Simulation summary

Crystal; Space group; Case; Functional; Remark; Result; experiment
(0 1 0) orthorhombic TaNbW₂Mo₂ surface; Amm2, orthorhombic; 4.5-Å-thick slab; GGA-PBEsol; -; E_surf 3.02 J m⁻²; -
hcp Ag; -; -; GGA-PBEsol; -; "near-Fermi-level density of states (DOS, window half-width ≈ 0.2 eV) 0.287 states/eV per atom; average Fermi velocity 13.04 10⁵ m/s"; -
Cd4SSeTe2; Cm; -; GGA-PBEsol; -; min. optical phonon freq. at Γ (imag. as negative) 28.31 cm^-1; -
CsAuBr₃ perovskite; I4/mmm, tetragonal; neutral Vac_Au (4-fold site), 30-atom host supercell; LDA; doubtful; "net magnetic moment of the simulation cell (spin only) 0.000 Bohr magnetons; maximum local spin moment 0.000 Bohr magnetons"; -
C15 ZrMo₂; Fd3̄m, cubic; neutral Mo_Zr, 24-atom host supercell; GGA-PBE; -; "avg. 1NN radial relaxation around the defect (+ outward, − inward) -0.019 Å; maximum atomic displacement in the host lattice 0.022 Å"; -
hexagonal Zr₁₀Al₃Sb₃; P6̄2m, hexagonal; Ga_Al, 1 out of 6; GGA-PBE; -; "a-axis lattice constant 8.370 Å; unit-cell edge length c 5.728 Å; average nearest-neighbor distance at the 11-coordinate dopant site 3.042 Å; relative change in volume per atom -0.198 %"; -
rhombohedral BiSbSe₂Te; R3m, rhombohedral; 2D slab, 2 layers thick; r²SCAN+D3(BJ); -; theoretical direct band gap 0.789 eV; bulk BiSbSe2Te (alloy, R-3m): band gap 0.16 eV (300 K, onset of infrared transmittance)
rhombohedral CaPbS₂; R3̄m, rhombohedral; Cu_Ca, 1 out of 7; MACE-MPA-0 (machine-learned potential); -; ΔE_sub 4.48 eV; -
trigonal Ga₄PAs₂Sb; P3m1, trigonal; neutral As_Ga (next to 3 As and 1 P), 32-atom host supercell; GGA-PBE; -; near-Fermi-level density of states (DOS, window half-width ≈ 0.4 eV) 0.132 states/eV per atom; -
cubic VFeBi; F4̄3m, cubic; -; r²SCAN; -; incompressibility 153 GPa; -
tetragonal Mg₃ZnO₄; P4/mmm, tetragonal; Cu_Zn, 1 out of 4; GGA-PBE; -; "net magnetic moment of the simulation cell (spin only) 1 Bohr magnetons; maximum local spin moment 0.575 Bohr magnetons"; -
trigonal WMoSTe₃; P3m1, trigonal; neutral Mo_S, 24-atom host supercell; HSE; -; "theoretical maximum gap around the Fermi energy 0.239 eV; theoretical gap between the highest occupied and lowest unoccupied levels 0.000 eV"; -
rhombohedral TaNb₂N₃; R32, rhombohedral; -; WC; doubtful: it includes the strain energy of another functional's geometry; ΔE_mix vs. P6̄m2 TaN and P6̄m2 NbN -2.713 meV atom⁻¹; -
zinc-blende CdSe; F-43m; -; HSEsol; -; theoretical direct band gap 1.319 eV; band gap 1.7 eV (sphalerite, 300 K, direct)
NiGa2S4; -; In substituting for Ga in a sheet, 1 in 8; GGA-PBE; not the ground state; conduction band minimum below the vacuum level 4.35 eV; -
1T-SnSe₂; -; -; HSEsol; -; theoretical direct band gap 1.400 eV; smallest direct gap 1.62 eV (optical measurement)